Computed values

1. rhombohedral NiTe in R-3m, #166: r²SCAN+rVV10 density of states within about 0.2 eV of the Fermi level 0.663 states/eV per atom, mean Fermi velocity 5.127 10⁵ m/s
2. hexagonal LaInO₃ in P6₃/mmc, #194, biaxial ε_∥ = +1.2%, (0001) plane: PET-OMat-S (machine-learned potential) volume 16.2 Å³ per atom [experiment: unstrained LaInO3 (Pnma): volume 13.97 Å³/atom (295 K, diffraction)]
3. rhombohedral Al₄C₃, -1.2% uniaxial strain parallel to [11-20]: LAK calculated smallest direct gap 2.584 eV
4. tetragonal SrPtGe₃ in I4mm, #107, under an applied pressure of 5 GPa: r2SCAN volume 19.6 Å³ per atom
5. orthorhombic BaLuAgSe₃ in Cmcm, #63: PBEsol bulk modulus 51 GPa
6. perovskite MgGeO₃: PBEsol+D3(BJ) (remark: doubtful) hole mass (harmonic mean over directions) 1.376 m_e
7. tetragonal CsZn₄P₂As in P4/mmm, #123: LDA lowest optical phonon at the zone centre (negative if imaginary) 11.79 cm⁻¹
8. chalcopyrite AgInTe₂: PET-MAD-S 1.6 (machine-learned potential) energy of formation -0.38 eV per atom [experiment: formation enthalpy -123 kJ/mol]